Calculated properties

Calculations on rhombohedral ZrThN2 (space group R-3m, rhombohedral) with r²SCAN+rVV10 yield a volume of 14.2 Å^3/atom.
With r²SCAN+rVV10, we obtain for trigonal SnMn2S3 (space group P-3m1, trigonal) a volume of 19.4 Å^3/atom.
Calculations on tetragonal Al4IrSi (space group I4/mcm, tetragonal) with r2SCAN meta-GGA yield a volume of 16.1 Å^3/atom.
With r2SCAN meta-GGA, we obtain for orthorhombic LiBF4 (space group Pmn2_1, orthorhombic) a volume of 9.7 Å^3/atom. When LiBF4 (P3121) is measured, the volume is 12.67 Å³/atom (200 K, diffraction).
With r2SCAN meta-GGA, we obtain for orthorhombic ReTi3B6 (space group Amm2, orthorhombic) a volume of 9.1 Å^3/atom.
With r2SCAN meta-GGA, we obtain for tetragonal Nb5Hf4H7 (space group I4mm, tetragonal) a volume of 12.0 Å^3/atom.
Calculations on SrHf2S4 (space group P2/m) with r2SCAN meta-GGA yield a volume of 23.0 Å^3/atom.
Calculations on tetragonal HfLiF5 (space group I-4, tetragonal) with r2SCAN meta-GGA yield a volume of 14.0 Å^3/atom.
With r²SCAN+rVV10, we obtain for monoclinic Nb4TaSb2Te2 (space group C2/m, monoclinic) a volume of 21.5 Å^3/atom.
With DFT (PBE), we obtain for triclinic Ru4MoTaB4 (space group P1, triclinic) a volume of 11.2 Å^3/atom.
Calculations on tetragonal Pa2O3N (space group P-4m2, tetragonal) with DFT (PBE) yield a volume of 13.4 Å^3/atom.
Calculations on Mg4AuHg (space group Pmc21) with r2SCAN meta-GGA yield a volume of 19.8 Å^3/atom.
With HSE06 hybrid DFT, we obtain for Li5AgAs2 (space group P-4m2) a volume of 14.8 Å^3/atom.
With DFT (PBEsol), we obtain for cubic CdSc3N (space group Pm-3m, cubic) a volume of 17.2 Å^3/atom.
Calculations on tetragonal Na3N (space group P4/nmm, tetragonal) with r²SCAN+rVV10 yield a volume of 28.0 Å^3/atom. In the lab, Na3N (Pm-3m) shows a volume of 26.37 Å³/atom (293 K, diffraction).
Calculations on rhombohedral Y2O6 (space group R-3c, rhombohedral) with r²SCAN+rVV10 yield a volume of 11.4 Å^3/atom.
With r2SCAN meta-GGA, we obtain for hexagonal Ni2BaH6 (space group P6/mmm, hexagonal) a volume of 9.9 Å^3/atom.
With r²SCAN+rVV10, we obtain for hexagonal TaIn3Se2 (space group P-6m2, hexagonal) a volume of 24.1 Å^3/atom.
With r2SCAN meta-GGA, we obtain for LiSc3O4 (space group I4/mmm) a volume of 10.3 Å^3/atom.
Calculations on monoclinic Be2MgCl6 (space group C2/m, monoclinic) with r²SCAN+rVV10 yield a volume of 20.9 Å^3/atom.
With r²SCAN+rVV10, we obtain for rhombohedral HfLiS2 (space group R-3m, rhombohedral) a volume of 17.0 Å^3/atom.
With r²SCAN+rVV10, we obtain for monoclinic Mn4CrO10H5 (space group Cm, monoclinic) a volume of 9.0 Å^3/atom.
With r2SCAN meta-GGA, we obtain for orthorhombic Na11Te4F3 (space group Imm2, orthorhombic) a volume of 24.4 Å^3/atom.
With r2SCAN meta-GGA, we obtain for TlFeOF2 (space group P4/mmm) a volume of 13.6 Å^3/atom.
Calculations on Na3SbTe3 (space group P213) with r²SCAN+rVV10 yield a volume of 30.9 Å^3/atom.
With r²SCAN+D4, we obtain for BiSbSe2S (space group P3m1) a volume of 27.8 Å^3/atom.
Calculations on orthorhombic SnSc2Se4 (space group Pnma, orthorhombic) with r²SCAN+rVV10 yield a volume of 24.2 Å^3/atom.
Calculations on orthorhombic HgPd2Ca2 (space group Immm, orthorhombic) with r2SCAN meta-GGA yield a volume of 22.5 Å^3/atom.
With r²SCAN+D4, we obtain for NbSBr3 (space group P63/m) a volume of 36.4 Å^3/atom.
Calculations on trigonal HfTe2O6 (space group P3, trigonal) with DFT-LDA yield a volume of 14.0 Å^3/atom.
With r²SCAN+U, we obtain for ilmenite-type MnNiO3 a volume of 9.5 Å^3/atom.
Calculations on orthorhombic Pd2Y3Si3 (space group Cmcm, orthorhombic) with r²SCAN+rVV10 yield a volume of 19.4 Å^3/atom.